At the r2SCAN+SOC level, Zr2AuAl3 [R-3m] shows a formation enthalpy of -0.71 eV atom⁻¹. According to SevenNet-l3i5 (machine-learned potential), Sr2TiGaN [P4/mmm] has a mean atomic volume of 24.0 Å^3/atom. At the DFT-r2SCAN level, VTa3CN3 [P3m1] (on the lattice of VW3CN3) shows a basal-plane ρe-ph at 300 K of 18.93 μΩ·cm, a phonon-limited resistivity along the c axis at 300 K of 192.4 μΩ·cm, a λe-ph of 0.288 and an electron mean free path λ (300 K) of 6.795 nm. According to r2SCAN+D3(BJ)-ATM, VWSe3Te [P3m1] (on the lattice of NbWSe3Te) has a magnetic moment per atom of 0.17 μ_B/atom. At the DFT-PBEsol level, Ga2Al2N3As [Cmm2] shows a formation enthalpy of -0.54 eV atom⁻¹. According to r2SCAN+D3(BJ), HfTi2Au9 [P-3m1] has a mean atomic volume of 17.6 Å^3/atom. According to DFT-PBEsol, Ga2AlPSb2 [P3m1] (+1.5% uniaxial strain along [1-100], other dimensions held) has a computed Eg of 0.00 eV. According to DFT-PBEsol, YSc2GaC [P4/mmm] has a formation enthalpy of -0.63 eV atom⁻¹. According to DFT (LDA), Sc3InS6 [R3] has a wavenumber of the lowest-lying optical phonon at the Brillouin zone centre (negative if imaginary) of 86.59 cm^-1. At the DFT-HSE06 level, K5H3F2 [C2/m] shows a computed Eg of 5.02 eV. At the MACE-MPA-0 (machine-learned potential) level, BaSrAl2Ga2O8 [P-3] shows a formation enthalpy of -2.79 eV atom⁻¹. At the TPSS level, CsY2TlSe4 [P-6m2] (+1% uniaxial strain along [0001]) shows a mean atomic volume of 31.0 Å^3/atom. According to DFT-PBEsol, MgMnPt4Au2N2 [I4/mmm] (on the lattice of MgMnNi4Au2N2) has an average DOS within approximately ±0.2 eV of the Fermi level of 0.431 states/eV per atom, a spin polarization around the Fermi energy of -24.10 % and a largest single-site spin moment (m_max) of 2.535 Bohr magnetons. According to PET-OMat-S (machine-learned potential), zinc-blende InSb (-1.2% uniaxial strain along [001]) has a mean atomic volume of 36.4 Å^3/atom. In the lab, unstrained InSb (F-43m) shows a volume of 33.85 Å³/atom (diffraction). According to PET-OMat-S (machine-learned potential), SrCa2Au [P4mm] has a stiffness matrix element C44 of 13.23 GPa, a VRH Poisson's ratio of 0.278, a speed of sound (longitudinal, polycrystalline) of 2.900 km s⁻¹, a polycrystalline shear wave velocity of 1.607 km s⁻¹ and a Debye characteristic temperature from elastic data of 162.7 K. According to DFT-r2SCAN, TiSi3O8 [P-4] has a mean atomic volume of 16.8 Å^3/atom. According to DFT-r2SCAN, InAl2N3 [P3m1] (+1.5% uniaxial strain along [0001]) has an avg. transverse strain εT of -0.288 %. According to DFT-r2SCAN, BaLu2O4 [Fd-3m] (remark: without LO-TO splitting) has a highest-frequency Γ mode without LO–TO splitting of 593 cm^-1. According to AM05, LaTlO3 [P63/mmc] (remark: without LO-TO splitting) has a highest-frequency Γ mode without LO–TO splitting of 565 cm^-1. According to SevenNet-l3i5 (machine-learned potential), Ta2Nb2Pt [Cm] (+1.2% uniaxial strain along [010]) has a wavenumber of the lowest-lying optical phonon at the Brillouin zone centre (negative if imaginary) of 85.27 cm^-1. According to DFT-r2SCAN, GaAl2BP4 [R3m] (on the lattice of GaAl2BAs4) has a wavenumber of the lowest-lying optical phonon at the Brillouin zone centre (negative if imaginary) of 83.24 cm^-1. According to DFT-PBEsol, AlSb [F-43m] (+0.75% shear strain between [110] and [001]) has a strain energy of 0.192 meV/atom and a τ_shear of 0.279 GPa. At the DFT (LDA) level, K2LaRuO6 [Fm-3m] shows a formation enthalpy of -2.05 eV atom⁻¹. According to HSEsol, HfNi2Si2 [I4/mmm] (at 20 GPa) has a computed Eg of 0.00 eV.